First-principles data

compound, symmetry, system, measured, theory, computed band gap [eV]
In4Ga2As3Sb3, Amm2, at 3 GPa, -, r2SCAN+D3(BJ), 0.00
ordered Ga0.5Al1.5O3, "R3, rhombohedral", -, "Ga0.5Al1.5O3 (alloy, R-3c): band gap 7.88 eV (film, XPS energy-loss onset)", GW (G0W0@PBE), 7.36
B12PbSn, "P4/mmm, tetragonal", at 6 GPa, -, PW91, 0.85
Li2H2SbCl, "Pm, monoclinic", at 2.5 GPa, -, HSE06, 0.87
ordered Sn0.125Ge0.75Si0.125, "P3m1, trigonal", "+3% uniaxial strain along [0001], other dimensions held", -, HSE06, 0.00
TiSiO4 (titanium orthosilicate), "P63mc, hexagonal", -0.5% biaxial strain in the (0001) plane, -, HSE06, 5.80
Pb2HfTiO6, "Fm-3m, cubic", "+2.25% biaxial strain in the (001) plane, other dimensions held", -, GW (G0W0@PBE), 2.51
PbSiSb2, P3m1, -, -, HSE06, 0.00
ZnS (zinc sulfide), "P3m1, trigonal", -, "ZnS (zincblende, F-43m): band gap 3.66 eV (300 K, direct)", PBE+D3(BJ), 1.98
Sr2ZrHfO6, "I4/m, tetragonal", +3% biaxial strain in the (110) plane, -, PBE, 3.70
Ga6AlN7, C2/m, +1% biaxial strain in the (100) plane, -, LDA, 0.46
ordered Si0.5Ge0.5, "P3m1, trigonal", -, "Si0.5Ge0.5 (alloy, amorphous): optical gap 1.45 eV (film, hydrogenated a-Si,Ge:H, about 50 at.% Ge, glow discharge, Tauc plot)", WC, 0.36
rock-salt aluminum nitride, -, -, "AlN (wurtzite, P63mc): band gap 6.2 eV (298 K)", LDA, 4.67
CdZn3S2Te2, P-4m2, -1.6% biaxial strain in the (001) plane, -, HSE06@PBE, 1.49
Sr2SnZrO6, "Amm2, orthorhombic", at 2 GPa, -, HSE06@PBE, 4.16
CaH12O6Br2, "P321, trigonal", -1% uniaxial strain along [0001], -, HSE06@PBE, 5.43